Calculated properties

ordered Mg$_{0.5}$Cd$_{0.5}$Te (I$\bar{4}$2d)
functional: SevenNet-l3i5 (machine-learned potential)
volume: 35 Å³ per atom

MgSn$_{3}$ (P6$_{3}$/mmc)
functional: GGA-PBEsol
volume: 25 Å³ per atom

In4PAs3 (Pmm2), +3.6% biaxial strain in the (001) plane
functional: GGA-PBE
volume: 30 Å³ per atom

BeZnO$_{2}$ (P3m1), -1.5% biaxial strain in the (0001) plane
functional: GGA-PBE
volume: 9 Å³ per atom

Ti2CuAl (Pmmm)
functional: r²SCAN
volume: 15 Å³ per atom

ordered Hf$_{0.25}$Zr$_{0.5}$Ti$_{0.25}$O$_{2}$ (Pmm2), at 6 GPa
functional: GGA-PBEsol
volume: 10 Å³ per atom

ScHf$_{3}$ (P6$_{3}$/mmc)
functional: PET-OMAD-S (machine-learned potential)
volume: 22 Å³ per atom

Ba2AgSb (Fm-3m)
functional: r²SCAN
volume: 36 Å³ per atom

MoC (molybdenum monocarbide) (F$\bar{4}$3m)
functional: DFT-LDA
volume: 12 Å³ per atom

antiperovskite Sc3InC (Pm-3m)
functional: PET-MAD-S 1.6 (machine-learned potential)
volume: 19 Å³ per atom

LiBiO$_{3}$ (lithium bismuthate) (R$\bar{3}$)
functional: PBE+D3
volume: 13 Å³ per atom

CrBC (P$\bar{6}$m2)
functional: PET-OMat-S (machine-learned potential)
volume: 8 Å³ per atom

ordered Zn$_{0.5}$Hg$_{0.5}$Se (P4/mmm), at 1.5 GPa
functional: DFT-LDA
volume: 20 Å³ per atom

ordered PbZr$_{0.5}$Ti$_{0.5}$O$_{3}$ (P4mm), -0.5% uniaxial strain along [110]
functional: GGA-PBEsol
volume: 13 Å³ per atom

Pb$_{2}$SnSe$_{3}$ (I4/mmm), at 1 GPa
functional: rSCAN
volume: 28 Å³ per atom

ordered W$_{0.5}$Mo$_{0.5}$S$_{2}$ (P$\bar{6}$m2)
functional: rVV10
volume: 19 Å³ per atom

Gd$_{2}$O$_{2}$Te (gadolinium oxytelluride) (I4/mmm)
functional: GGA-PBE
volume: 20 Å³ per atom
experiment: volume = 19.67 Å³/atom (diffraction)

Fe$_{4}$Co$_{2}$PtNi (C2/m), +2% biaxial strain in the (001) plane
functional: PET-OMat-S (machine-learned potential)
volume: 12 Å³ per atom

CuAgO (F-43m)
functional: GGA-PBE
volume: 14 Å³ per atom

K2SeBr6 (Fm-3m)
functional: MACE-MPA-0+D3(BJ) (machine-learned potential)
volume: 32 Å³ per atom
experiment: volume = 30.91 Å³/atom (diffraction)

Ag$_{2}$S (silver sulfide) (Cmcm), -3% uniaxial strain along [100]
functional: GGA-PBEsol
volume: 20 Å³ per atom
experiment: unstrained Ag2S (P21/c): volume = 18.90 Å³/atom (diffraction)

Y3Sc4N7 (R-3m), R-3m order with 14% unlike pairs
functional: r²SCAN
volume: 13 Å³ per atom

ordered Ga$_{0.5}$Al$_{0.5}$N (P3m1), -0.5% biaxial strain in the (0001) plane
functional: r²SCAN
volume: 11 Å³ per atom

ScAlO3 (R-3), R3 order with 64% unlike pairs
functional: SevenNet-0 (machine-learned potential)
volume: 10 Å³ per atom
experiment: ScAlO3 (Pnma): volume = 9.30 Å³/atom (293 K, diffraction)

YScAl2O6 (P-3m1), +2.4% biaxial strain in the (10-10) plane
functional: CHGNet 0.3.0 (machine-learned potential)
volume: 12 Å³ per atom

LiCr3O8 (Pnnm), +2% uniaxial strain along [001]
functional: r²SCAN
remark: not the ground state
volume: 12 Å³ per atom

ordered In$_{0.5}$Ga$_{0.25}$Al$_{0.25}$Sb (P$\bar{4}$m2)
functional: MACE-MPA-0 (machine-learned potential)
volume: 33 Å³ per atom

SnGe2SiO8 (C2), +3% biaxial strain in the (100) plane
functional: SevenNet-0 (machine-learned potential)
volume: 17 Å³ per atom

TaNb$_{6}$C$_{7}$ (R$\bar{3}$m)
functional: GGA-PBE
volume: 11 Å³ per atom

rock salt indium nitride
functional: GFN1-xTB (tight binding)
volume: 14 Å³ per atom
experiment: InN (P63mc): volume = 15.39 Å³/atom (diffraction)

Sn$_{2}$AsI (R$\bar{3}$m), at 3 GPa
functional: DFT-LDA
volume: 27 Å³ per atom

PtCuAl (P3m1)
functional: GGA-PBEsol
volume: 14 Å³ per atom